SnO2, free-standing 2D crystal by DFT-PBE => electron affinity 5.72 eV
ordered In0.5Al0.5P [R3m, rhombohedral], constrained to the GaAlP2 lattice by HSE06@PBE => calculated smallest direct gap 3.015 eV; vs observed: In0.5Al0.5P (alloy, F-43m): smallest direct gap = 2.69 eV (film, 5 K)
NiSi2 [Fm-3m], -4.5% uniaxial strain along [001], other dimensions held by GFN1-xTB (tight binding) (remark: without LO-TO splitting) => top optical phonon 281 cm-1
YLiOTe [P3m1, trigonal] by PBE0@PBE => calculated band gap 1.86 eV
MgNiCo4O8 [F-43m, cubic] by DFT-PBEsol (remark: doubtful) => density of states within about 0.4 eV of the Fermi level 0.458 states/eV per atom, spin polarisation near the Fermi level -59.68 %
Li2PdO2 [Immm, orthorhombic], constrained to the Li2CuO2 lattice by DFT-PBEsol (remark: without LO-TO splitting) => top optical phonon 678 cm-1
HfGeO4 [P-4m2, tetragonal] by DFT-PBE => mean electron mass 0.24 m_e
Pb2HfTiO6 [P4/mmm] by mBJ => calculated smallest direct gap 2.393 eV
SiSn [R-3m] by DFT-PBEsol => volume 26.7 Å³/atom
K5Sr2Bi3 [I4/mmm] by MACE-MPA-0 (machine-learned potential) => energy of formation -0.53 eV/atom
BiAl3O6 [Cm, monoclinic] by DFT-PBE => volume 12.0 Å³/atom
TaNbO5 [P2/m, monoclinic], +2.25% (001) biaxial strain by GLLB-SC (remark: doubtful) => hole mass (harmonic mean over directions) 6.149 m_e
SrCaNb2O6 [P4/mmm, tetragonal] by optB86b-vdW (remark: doubtful) => density of states within about 0.2 eV of the Fermi level 0.244 states/eV per atom
CdZnSi [P-6m2, hexagonal], under an applied pressure of 12 GPa by DFT-PBE => density of states within about 0.2 eV of the Fermi level 0.329 states/eV per atom
Sn2SiGeO8 [Immm, orthorhombic] by DFT-PBEsol => hole mass (harmonic mean over directions) 1.400 m_e
Sb4S3Se3 [Pm] by PBE+D3(BJ) => mean electron mass 0.45 m_e
CuSnO2, free-standing 2D crystal by DFT-PBEsol => lattice constant a 3.789 Å, mean distance to the nearest neighbour 2.002 Å, height between the outermost atoms 1.525 Å, shortest distance from Cu to its first shell of neighbours 1.926 Å, longest distance from Cu to its first shell of neighbours 1.926 Å
LaAgSTe [P21/c, monoclinic], +0.8% (010) biaxial strain by DFT (LDA) => energy relative to the unstrained cell 1.046 meV/atom, mean in-plane stress, positive in tension 0.857 GPa
ordered Mg0.5Zn0.5S [P-4m2, tetragonal] by PET-OMAD-S (machine-learned potential) => volume 20.8 Å³/atom
Hf2ZrTiO8 [I-4, tetragonal] by SevenNet-l3i5 (machine-learned potential) => energy of formation -3.33 eV/atom
ScCu2 [I4/mmm] by DFT (r2SCAN) => volume 14.9 Å³/atom
GaAlPAs [P3m1, trigonal], +1% (0001) biaxial strain by HSE06@PBE => calculated smallest direct gap 1.809 eV
orthorhombic NaOH by PBE+D3 => energy of formation -1.45 eV/atom; vs observed: formation enthalpy = -426.6 kJ/mol (α, 298 K)
Li4NbO4 [I4/m, tetragonal] by DFT-PBE => density of states within about 0.2 eV of the Fermi level 0.031 states/eV per atom